Computed values

With PBEsol, we obtain for orthorhombic TiNbRh4Al2 (Pmm2) a crystal density of 8.712 g cm⁻³, a mean nearest-neighbour distance of 2.582 Å, an a-axis lattice constant of 3.854 Å, a unit-cell parameter b of 3.978 Å, a c-axis length of 7.538 Å and an average Rh-site bond length (12 nearest neighbors) of 2.732 Å.

With PBE, we obtain for orthorhombic Pb2NbSnO6 (Pmm2) a crystal density of 7.310 g cm⁻³, a mean nearest-neighbour distance of 2.059 Å, an a-axis lattice constant of 3.964 Å, a unit-cell parameter b of 8.072 Å, a c-axis length of 5.125 Å and an average Nb-site bond length (5 nearest neighbors) of 1.962 Å.

With LDA, we obtain for Mg3Zn5O8 (Pm) (Pm order with 42% unlike pairs) a crystal density of 4.782 g cm⁻³, a mean nearest-neighbour distance of 1.947 Å, an a-axis lattice constant of 7.533 Å, a unit-cell parameter b of 3.224 Å, a c-axis length of 7.574 Å and a lattice parameter β (conventional cell) of 94.69 °.

Calculations on rhombohedral SnBiSbS4 (R3m) with r2SCAN+rVV10 yield a crystal density of 5.516 g cm⁻³, a mean nearest-neighbour distance of 2.625 Å, an a-axis lattice constant of 3.623 Å, a c-axis length of 45.89 Å and an average S-site bond length (6 nearest neighbors) of 3.092 Å.

In experiments on Ag (P63/mmc), a = 2.93, c = 4.79 Å (diffraction). In experiments on Ag (phase not stated), the density is 10.5 g/cm³ (293 K, cubic). Calculations on 2H-Ag with PBE yield a crystal density of 10.01 g cm⁻³, a mean nearest-neighbour distance of 2.933 Å, an a-axis lattice constant of 2.939 Å, a c-axis length of 4.784 Å and an average Ag-site bond length (12 nearest neighbors) of 2.936 Å.

Calculations on trigonal Ga5YN6 (P3m1) with PBE yield a crystal density of 5.649 g cm⁻³, a mean nearest-neighbour distance of 1.992 Å, an a-axis lattice constant of 3.301 Å, a c-axis length of 16.24 Å and an average Y-site bond length (4 nearest neighbors) of 2.185 Å.

With PBE, we obtain for C15 LaNi2 (+0.5% isotropic strain within the (110) plane) a crystal density of 8.452 g cm⁻³, a mean nearest-neighbour distance of 2.751 Å, a shortest La nearest-neighbour distance of 3.047 Å, a distance from La to its farthest first-shell neighbor of 3.201 Å and a relative change in the (110) interplanar spacing of -0.539 %.

Calculations on pyrochlore Pb2Ta2O7 (Fd-3m) with PBE yield a crystal density of 9.321 g cm⁻³, a mean nearest-neighbour distance of 2.106 Å, an a-axis lattice constant of 10.82 Å and an average Pb-site bond length (2 nearest neighbors) of 2.342 Å.

With PBEsol, we obtain for Al6N5P (Cm) a crystal density of 3.094 g cm⁻³, a mean nearest-neighbour distance of 1.925 Å, an a-axis lattice constant of 16.94 Å, a unit-cell parameter b of 3.222 Å, a c-axis length of 5.172 Å and a lattice parameter β (conventional cell) of 90.45 °.

In experiments on Ag2SiO3 (orthorhombic, P212121), the density is 6070 kg/m³. Calculations on orthorhombic Ag2SiO3 (Cmcm) with PBE yield a crystal density of 5.241 g cm⁻³, a mean nearest-neighbour distance of 1.819 Å, an a-axis lattice constant of 9.758 Å, a unit-cell parameter b of 6.831 Å, a c-axis length of 5.548 Å and an average Ag-site bond length (4 nearest neighbors) of 2.468 Å.

With PBEsol, we obtain for FeCoPdAu (Pmmm) a crystal density of 12.85 g cm⁻³, a mean nearest-neighbour distance of 2.662 Å, an a-axis lattice constant of 3.733 Å, a unit-cell parameter b of 3.797 Å, a c-axis length of 3.812 Å and an average Au-site bond length (12 nearest neighbors) of 2.673 Å.

Experimentally, W (Im-3m) has a density of 19.3 g/cm³ (bcc, wire) and a = 3.165 Å (powder, X-ray diffraction standard value). Calculations on bcc W with PBE yield a crystal density of 18.89 g cm⁻³, a mean nearest-neighbour distance of 2.759 Å, an a-axis lattice constant of 3.185 Å and an average W-site bond length (8 nearest neighbors) of 2.759 Å.

Calculations on gamma′-Cu3Al with r2SCAN yield a crystal density of 7.494 g cm⁻³, a mean nearest-neighbour distance of 2.549 Å, an a-axis lattice constant of 4.192 Å, a unit-cell parameter b of 5.108 Å, a c-axis length of 4.503 Å and a smallest separation between any copper atom and another atom of 2.544 Å.

With PBE, we obtain for Zr2CrSi6 (C222) a crystal density of 4.905 g cm⁻³, a mean nearest-neighbour distance of 2.555 Å, an a-axis lattice constant of 4.792 Å, a unit-cell parameter b of 8.548 Å, a c-axis length of 6.661 Å and an average Zr-site bond length (10 nearest neighbors) of 2.768 Å.

With PBEsol, we obtain for SnPb2S3 (Immm) a crystal density of 6.958 g cm⁻³, a mean nearest-neighbour distance of 2.902 Å, an a-axis lattice constant of 4.135 Å, a unit-cell parameter b of 5.851 Å, a c-axis length of 12.41 Å and an average Pb-site bond length (6 nearest neighbors) of 2.941 Å.

Calculations on hexagonal BiVSe4 (P-6m2) with PBE+D3(BJ) yield a crystal density of 6.933 g cm⁻³, a mean nearest-neighbour distance of 2.714 Å, an a-axis lattice constant of 3.505 Å, a c-axis length of 12.96 Å and an average Se-site bond length (3 nearest neighbors) of 2.714 Å.

Calculations on trigonal Ga2BP2Sb (P3m1) with PBE yield a crystal density of 4.531 g cm⁻³, a mean nearest-neighbour distance of 2.315 Å, an a-axis lattice constant of 3.831 Å, a c-axis length of 9.628 Å and an average B-site bond length (4 nearest neighbors) of 2.281 Å.

With LDA, we obtain for hexagonal MnFe3 (P-6m2) a crystal density of 9.541 g cm⁻³, a mean nearest-neighbour distance of 2.366 Å, an a-axis lattice constant of 2.417 Å, a c-axis length of 7.654 Å and a smallest separation between any iron atom and another atom of 2.363 Å.

With PBEsol, we obtain for hexagonal Na6GeSe (P-6m2) a crystal density of 2.272 g cm⁻³, a mean nearest-neighbour distance of 2.942 Å, an a-axis lattice constant of 5.157 Å, a c-axis length of 9.189 Å and an average Ge-site bond length (11 nearest neighbors) of 3.152 Å.

With PBE, we obtain for tetragonal CaSrMn2O6 (P4/mmm) (remark: not the ground state) a crystal density of 5.021 g cm⁻³, a mean nearest-neighbour distance of 2.052 Å, an a-axis lattice constant of 3.808 Å, a c-axis length of 7.606 Å and an average Mn-site bond length (6 nearest neighbors) of 1.904 Å.

Experimentally, GeS (amorphous) has a density of 3.31 g/cm³ (red-brown form, specific gravity). With PBEsol, we obtain for rhombohedral GeS (R3m) a crystal density of 4.527 g cm⁻³, a mean nearest-neighbour distance of 2.560 Å, an a-axis lattice constant of 3.757 Å, a c-axis length of 9.422 Å and an average S-site bond length (6 nearest neighbors) of 2.684 Å.

With PBE, we obtain for Na2CdSi (F-43m) a crystal density of 3.664 g cm⁻³, a mean nearest-neighbour distance of 3.017 Å, an a-axis lattice constant of 6.966 Å and an average Si-site bond length (8 nearest neighbors) of 3.017 Å.

Calculations on hexagonal SnSiO4 (P63mc) with PBEsol yield a crystal density of 2.603 g cm⁻³, a mean nearest-neighbour distance of 1.664 Å, an a-axis lattice constant of 5.754 Å, a c-axis length of 9.379 Å and an average Sn-site bond length (4 nearest neighbors) of 1.906 Å.

Calculations on monoclinic AlGa3N2AsP (Cm) with PBE yield a crystal density of 4.771 g cm⁻³, a mean nearest-neighbour distance of 2.090 Å, an a-axis lattice constant of 11.84 Å, a unit-cell parameter b of 3.563 Å, a c-axis length of 6.219 Å and a lattice parameter β (conventional cell) of 101.0 °.